Calculated properties

compound, space group, case, functional, remark, result, experimental value
As2Ge2O5, "P-3m1, #164", -, LDA (VWN), -, density of states within about 0.2 eV of the Fermi level 0.059 states/eV per atom, -
tungsten disulfide, "P6_3/mmc, #194", uniaxial strain ∥ [11-20]: -2.4%, PBE+D3(BJ), doubtful, electron effective mass 0.48 electron masses, -
boron nitride, "Fmm2, #42", +2.4% axial strain along [100] at fixed cross-section, rVV10, -, calculated band gap 3.40 eV, "unstrained BN (h-BN, P63/mmc): band gap 5.9 eV (approximate)"
tantalum diboride, "P6_3/mmc, #194", -, DFT (LDA), -, calculated band gap 0.00 eV, "TaB2 (P6/mmm): band gap 0 eV (metallic, no gap)"
rock-salt tin monosulfide, -, -, DFT (r2SCAN), -, density 5.132 g/cm³; mean distance to the nearest neighbour 2.900 Å; lattice constant a 5.800 Å; mean distance from the S site to its 6 nearest neighbours 2.900 Å, "a = 5.8 Å (diffraction); SnS (herzenbergite, Pnma): density 5.22 g/cm³"
Li6SiWTe8, P-42m, -, hybrid DFT (HSE06), doubtful: the gap is so narrow that the bands may be crossed or inverted, calculated band gap 0.13 eV, -
K2NiO6Se2, "R-3m, #166", -, PBE+U, -, largest spin moment on one atom 1.800 μB, -
AlCuIrRu, "P4mm, #99", -, DFT-PBEsol, -, "density of states within about 0.2 eV of the Fermi level 0.863 states/eV per atom; mean Fermi velocity 2.736 10⁵ m/s; Drude plasma energy (mean over directions) 4.274 eV; Drude plasma energy (in the basal plane) 4.748 eV; Drude plasma energy (along c) 3.117 eV; resistivity times mean free path, ρλ (mean over directions) 9.654 10⁻¹⁶ Ω m²", -
ordered Ge0.25Si0.75, "P-4m2, #115", -, B3LYP, -, calculated smallest direct gap 2.040 eV, -
Li2N2Sn, "P-3m1, #164", uniaxial strain ∥ [0001]: +0.5%, DFT-PBEsol, -, lattice constant a 3.255 Å; lattice constant c 5.468 Å; density 5.316 g/cm³; mean distance to the nearest neighbour 2.093 Å; shortest distance from N to its first shell of neighbours 2.054 Å; longest distance from N to its first shell of neighbours 2.250 Å, -
Ba2CuTe3, P-6, -, DFT-PBEsol, -, volume 47.1 Å³ per atom, -
GaInO3, "P6_3/mmc, #194", at the lattice parameters of ScInO3, DFT-PBE, -, lowest optical phonon at the zone centre (negative if imaginary) 74.18 cm⁻¹, -
K3SbTe4, "I-43m, #217", -, B3LYP, "doubtful: the step to a band edge, which was taken from another method's bands, may not hold here", calculated smallest direct gap 1.316 eV, -
ordered Sn0.25Ge0.25Si0.5O2, "P1, #1", uniaxial strain ∥ [001]: -0.75%, PET-OMAD-S (machine-learned potential), -, volume 17.7 Å³ per atom, -
MoO6Se, -, 2D sheet, HSEsol, doubtful, work function 9.61 eV, -
ordered Sc0.5In0.5N, "R-3m, #166", "+2.4% (0001) biaxial strain, out-of-plane dimension fixed", DFT-PBEsol, -, calculated smallest direct gap 2.066 eV, -
ordered In0.5Al0.5Sb, "P-4m2, #115", -, DFT-PBEsol, -, elastic constant C33 69.10 GPa; elastic constant C44 31.53 GPa; Poisson's ratio (Hill average) 0.283; Vickers hardness (empirical estimate) 3.707 GPa; longitudinal speed of sound in a polycrystal 4.016 km/s; transverse speed of sound in a polycrystal 2.210 km/s, -
FeMn4NiO8, "P1, #1", -, PBE+U, -, volume 11.3 Å³ per atom, -
Sc2HfO5, Cmc21, -, DFT-PBEsol, -, volume 13.2 Å³ per atom, -
hexagonal diamond Si, P63/mmc, -, HSE06@PBE, -, calculated band gap 1.01 eV, "band gap 1.2 eV (4-layer polytype, optical transmission)"
ZrSi5C6, P3m1, -, RPBE, doubtful: it includes the strain energy of another functional's geometry, formation energy -0.12 eV per atom, -
MoNbSi4, "Cmmm, #65", at the lattice parameters of CoMoSi4, PET-OMat-S (machine-learned potential), -, shear modulus (Hill average) 154.6 GPa; Young's modulus (Hill average) 386.5 GPa, -
Ge3Ru2, "P-4c2, #116", under biaxial strain of +0.75% in the (001) plane, DFT (LDA), -, "energy relative to the unstrained cell 1.722 meV/atom; mean in-plane stress, positive in tension 2.630 GPa", -
anti-K2NiF4-type Ca4OP2, -, -, DFT (LDA), -, elastic constant C33 137.6 GPa; elastic constant C44 42.50 GPa; Poisson's ratio (Hill average) 0.215; longitudinal speed of sound in a polycrystal 7.037 km/s; transverse speed of sound in a polycrystal 4.240 km/s; elastic Debye temperature 508.2 K, -